| compound | space group | case | measured | method | remark | result |
|---|---|---|---|---|---|---|
| Ga2GeO4 | Ama2, No. 40 | - | - | r²SCAN+rVV10 | - | theoretical band gap 3.85 eV |
| B20 PtAl | P213 | +2.4% uniaxial strain along [111] | - | r2SCAN meta-GGA | without LO-TO splitting | highest zone-center phonon 339 cm-1 |
| Al2Ga4InP4Sb3 | Cm, No. 8 | - | - | DFT (PBEsol) | - | formation energy -0.24 eV/atom |
| intermetallic CoPt2Cu | P4/mmm, No. 123 | - | - | HSE06 hybrid DFT | - | theoretical band gap 0.00 eV |
| CNRu2W2 | Imm2, No. 44 | - | - | HSE12s+SOC | - | theoretical band gap 0.00 eV |
| SSe4TeZr3 | Cm, No. 8 | - | - | optB88-vdW | - | theoretical band gap 0.22 eV |
| barium radium fluoride Ba3RaF8 | Pm-3m, No. 221 | - | - | PET-MAD-S 1.6+D3(BJ) (machine-learned potential) | - | transverse speed of sound in a polycrystal 2.223 km/s; elastic Debye temperature 272.0 K |
| cadmium silicon diphosphide | I-42d, No. 122 | -0.5% isotropic strain within the (001) plane | unstrained CdSiP2 (I-42d): thermal conductivity = 13.6 W/(m K) (295 K); unstrained CdSiP2 (chalcopyrite, I-42d): thermal conductivity = 13.6 W/(m K) (single crystal) | PET-OMat-S (machine-learned potential) | - | mean lattice thermal conductivity at 300 K 12.21 W/(m K); lattice thermal conductivity across the c axis at 300 K 12.53 W/(m K); lattice thermal conductivity along the c axis at 300 K 11.58 W/(m K); mean lattice thermal conductivity at 300 K with a single isotope of each element 12.57 W/(m K) |
| strontium iridium oxide SrIr2O6 | P-31m, No. 162 | under +5.4% shear between [11-20] and [1-100] | - | r2SCAN meta-GGA | doubtful | lowest optical phonon at the zone centre (negative if imaginary) -124.5 cm⁻¹ |
| intermetallic HfMnAu4 | C2/m, No. 12 | under +3% shear between [010] and [100] | - | HSE06 hybrid DFT | - | theoretical band gap 0.00 eV |
| Ni2Si | P4/nmm | - | Ni2Si (Pnma): band gap = 0 eV (metallic, no gap) | MN15-L | - | theoretical band gap 0.00 eV |
| BrH4ILiNaO2 | Pm, No. 6 | under 8 GPa pressure | - | DFT-LDA | - | theoretical band gap 4.11 eV |
| La4S4TeSe | C2/m | - | - | r²SCAN+D4+SOC | - | volume 34.5 Å³/atom |
| D022 tantalum trialuminide | - | -1% isotropic strain within the (100) plane | - | PET-OMat-S (machine-learned potential) | without LO-TO splitting | highest zone-center phonon 353 cm-1 |
| Ga2Na2Se3Te | C2, No. 5 | - | - | HSE06 hybrid DFT | - | mean distance from the Te site to its 2 nearest neighbours 2.617 Å |
| intermetallic AuAgBi4 | P4/mmm, No. 123 | - | - | vdW-DF-cx | - | density of states within about 0.2 eV of the Fermi level 0.327 states/eV per atom |